AlBi₄Ga₃ in P4̄3m, no. 215, at the lattice parameters of AlGa₃Sb₄ by DFT-PBE => average nearest-neighbor distance 2.693 angstrom, ⟨d⟩ from the Bi site to its 4 NNs 2.694 angstrom
S₇SeSn₃Zr, two-dimensional crystal by DFT-PBE => average nearest-neighbor distance 2.568 angstrom, height difference Δz between the highest and lowest atoms 3.124 angstrom, cell parameter a 7.452 angstrom, lattice parameter b 12.92 angstrom, ⟨d⟩ from the Zr site to its 6 NNs 2.627 angstrom
MnPS₃ in C2/m, no. 12, +2.25% strain along the [010] axis, no transverse cell relaxation by r²SCAN+rVV10 => average nearest-neighbor distance 2.143 angstrom, minimum first-shell coordination distance d_min of S 2.027 angstrom, longest S–X distance (X = first-shell neighbor) 2.032 angstrom
O₆SnSr₂Ti in I4/m, no. 87, +3% strain along the [001] axis, no transverse cell relaxation by DFT-PBE => average nearest-neighbor distance 2.138 angstrom, minimum first-shell coordination distance d_min of Sr 2.663 angstrom, longest Sr–X distance (X = first-shell neighbor) 3.145 angstrom
CoF₄Ni in Cmmm, no. 65, +1.2% [001]/[010] shear strain by DFT-PBE => average nearest-neighbor distance 2.022 angstrom, minimum first-shell coordination distance d_min of Co 2.026 angstrom, longest Co–X distance (X = first-shell neighbor) 2.059 angstrom
O₂Rh, two-dimensional crystal by DFT-PBEsol => average nearest-neighbor distance 1.987 angstrom, height difference Δz between the highest and lowest atoms 1.842 angstrom, cell parameter a 3.050 angstrom, ⟨d⟩ from the Rh site to its 6 NNs 1.987 angstrom
CMg₃Te in Pm3̄m, no. 221, biaxially strained by +1.6% in the (001) plane, cell otherwise fixed by DFT-PBEsol => average nearest-neighbor distance 2.434 angstrom, minimum first-shell coordination distance d_min of Te 3.179 angstrom, longest Te–X distance (X = first-shell neighbor) 3.204 angstrom
Al₄AsP₃ in R3m, no. 160, -3% strain along the [11̄00] axis, no transverse cell relaxation by DFT-PBE => average nearest-neighbor distance 2.366 angstrom, minimum first-shell coordination distance d_min of P 2.359 angstrom, longest P–X distance (X = first-shell neighbor) 2.378 angstrom
AlGeInO₇Si in P1, no. 1, at the lattice parameters of ScInSiGeO₇ by DFT-PBE => average nearest-neighbor distance 1.784 angstrom, ⟨d⟩ from the Al site to its 6 NNs 2.035 angstrom
CaPbCrNbO6 in F-43m, on the lattice of SrPbCrNbO6 by DFT-PBE => average nearest-neighbor distance 2.153 angstrom, ⟨d⟩ from the Ca site to its 12 NNs 2.816 angstrom
TaRuCo2 in P4/mmm, +3% shear strain between [001] and [110] by DFT-PBE => average nearest-neighbor distance 2.609 angstrom, minimum first-shell coordination distance d_min of Co 2.609 angstrom, longest Co–X distance (X = first-shell neighbor) 2.665 angstrom
N₅Nb₄Ta in P6̄m2, no. 187, +2% strain along the [0001] axis, no transverse cell relaxation by DFT-PBEsol => average nearest-neighbor distance 2.232 angstrom, minimum first-shell coordination distance d_min of N 2.230 angstrom, longest N–X distance (X = first-shell neighbor) 2.241 angstrom
Re₂S₃Se₃W, two-dimensional crystal, under an in-plane biaxial strain of +1% by DFT-PBEsol => average nearest-neighbor distance 2.422 angstrom, height difference Δz between the highest and lowest atoms 3.405 angstrom, minimum first-shell coordination distance d_min of W 2.415 angstrom, longest W–X distance (X = first-shell neighbor) 2.553 angstrom
GeSb2Se4, sheet, -1.5% biaxial strain in its plane by rev-vdW-DF2 => average nearest-neighbor distance 2.771 angstrom, height difference Δz between the highest and lowest atoms 10.70 angstrom, minimum first-shell coordination distance d_min of Sb 2.783 angstrom, longest Sb–X distance (X = first-shell neighbor) 2.989 angstrom
VWCN in Pmm2, on the lattice of TaWCN by DFT-PBE => average nearest-neighbor distance 2.213 angstrom, ⟨d⟩ from the V site to its 6 NNs 2.228 angstrom
TaNbP2 in Pmm2, +5.4% shear strain between [001] and [010] by DFT-PBEsol => average nearest-neighbor distance 2.458 angstrom, minimum first-shell coordination distance d_min of P 2.458 angstrom, longest P–X distance (X = first-shell neighbor) 2.598 angstrom
Mn₃NNi in Pm3̄m, no. 221 by DFT-PBEsol => average nearest-neighbor distance 2.020 angstrom, cell parameter a 3.732 angstrom, ⟨d⟩ from the Ni site to its 12 NNs 2.639 angstrom [experimental value: a = 3.881 Å (295 K, neutron powder diffraction)]
CdZr in P4/nmm, no. 129, at the lattice parameters of ZrAg by DFT-PBEsol => average nearest-neighbor distance 2.912 angstrom, ⟨d⟩ from the Cd site to its 14 NNs 3.115 angstrom
SnSeTe in P63mc, on the lattice of MoSeTe by r²SCAN+rVV10 => average nearest-neighbor distance 2.807 angstrom, ⟨d⟩ from the Sn site to its 6 NNs 2.882 angstrom
GaAlNP in P3m1, -3% biaxial strain in the (0001) plane, other dimensions held by DFT (LDA) => average nearest-neighbor distance 2.020 angstrom, minimum first-shell coordination distance d_min of Ga 1.939 angstrom, longest Ga–X distance (X = first-shell neighbor) 2.265 angstrom
GeHfO₄ in I4̄m2, no. 119, at the lattice parameters of HfTiO₄ by DFT-PBEsol => average nearest-neighbor distance 1.947 angstrom, ⟨d⟩ from the Ge site to its 6 NNs 1.952 angstrom
Cd₃MgO₆Zn₂ in P3m1, no. 156, +3.38% [112̄0]/[11̄00] shear strain by DFT-PBE => average nearest-neighbor distance 2.059 angstrom, minimum first-shell coordination distance d_min of Cd 2.181 angstrom, longest Cd–X distance (X = first-shell neighbor) 2.240 angstrom
NbPdSi₅W₂ in Cm, no. 8, at the lattice parameters of NbW₂GeSi₅ by DFT-r2SCAN => average nearest-neighbor distance 2.583 angstrom, ⟨d⟩ from the Pd site to its 10 NNs 2.742 angstrom
CuNa₂O₆Si₂ in P2₁/c, no. 14, at the lattice parameters of Na₂CuC₂O₆ by DFT-PBE => average nearest-neighbor distance 1.781 angstrom, ⟨d⟩ from the Si site to its 3 NNs 1.650 angstrom
BaO in P4/nmm, no. 129, at the lattice parameters of PbO by PBE+D3(BJ) => average nearest-neighbor distance 2.394 angstrom, ⟨d⟩ from the Ba site to its 4 NNs 2.394 angstrom
Al₃InN₈Sc₄ in C2/m, no. 12, +1% strain along the [100] axis, no transverse cell relaxation by DFT-PBE => average nearest-neighbor distance 2.134 angstrom, minimum first-shell coordination distance d_min of Al 2.059 angstrom, longest Al–X distance (X = first-shell neighbor) 2.362 angstrom
Cl₆NiRu, two-dimensional crystal, under an in-plane biaxial strain of +1% by DFT-PBEsol => average nearest-neighbor distance 2.285 angstrom, height difference Δz between the highest and lowest atoms 2.513 angstrom, minimum first-shell coordination distance d_min of Cl 2.280 angstrom, longest Cl–X distance (X = first-shell neighbor) 2.320 angstrom
BaZrS3 in P63/mmc, on the lattice of BaZrSe3 by DFT-PBE => average nearest-neighbor distance 2.795 angstrom, ⟨d⟩ from the S site to its 2 NNs 2.592 angstrom
ZrTaGe2 in Pmm2, -2.4% uniaxial strain along [010], other dimensions held by DFT-PBEsol => average nearest-neighbor distance 2.734 angstrom, minimum first-shell coordination distance d_min of Ta 2.709 angstrom, longest Ta–X distance (X = first-shell neighbor) 3.096 angstrom
GeO₈SiW₂ in P3m1, no. 156, at the lattice parameters of Hf₂GeSiO₈ by DFT-PBEsol => average nearest-neighbor distance 1.768 angstrom, ⟨d⟩ from the W site to its 4 NNs 1.872 angstrom
ScPd3 in Pm-3m, on the lattice of LaPd3 by DFT-PBE => average nearest-neighbor distance 2.991 angstrom, ⟨d⟩ from the Sc site to its 12 NNs 2.991 angstrom
AlCoNiTi in P4mm, no. 99, at the lattice parameters of TiRhCoAl by DFT-PBE => average nearest-neighbor distance 2.572 angstrom, ⟨d⟩ from the Ni site to its 14 NNs 2.768 angstrom